First-principles data

| Formula | Space group | Functional | Remark | Result | measured |
|---|---|---|---|---|---|
| In$_{4}$Te$_{3}$ | Pnnm, #58 | revPBE | - | unit-cell parameter a 13.238 Å; lattice parameter b 16.583 Å; unit-cell edge length c 4.539 Å | a = 12.749 Å (single crystal, single-crystal X-ray diffraction, on the paper's own axes) |
| AlB2-type B$_{2}$Mg | P6/mmm, #191 | r2SCAN+rVV10 | - | isotropic shear modulus 129 GPa; polycrystalline elastic modulus E 302 GPa; polycrystalline Poisson's ratio ν 0.173; C11 450 GPa; C12 52.9 GPa; C13 34.4 GPa | shear modulus = 115.6 GPa (polycrystal, 295 K, resonant ultrasound spectroscopy), Young's modulus = 385 GPa (single crystal, 60 mN load, inclusion grains in sintered sample, nanoindentation), Poisson's ratio = 0.181 (ceramic, resonant ultrasound spectroscopy) |
| InPS$_{4}$ | I$\bar{4}$, #82 | r2SCAN | - | formation enthalpy -0.49 eV/atom | - |
| Mn$_{3}$O$_{4}$ | I4$_{1}$/amd, #141 | PBE+U | in its own antiferromagnetic order | magnetization M 0.00 μB/atom | saturation moment per atom = 0.264 μB (body-centred tetragonal, 0 K) |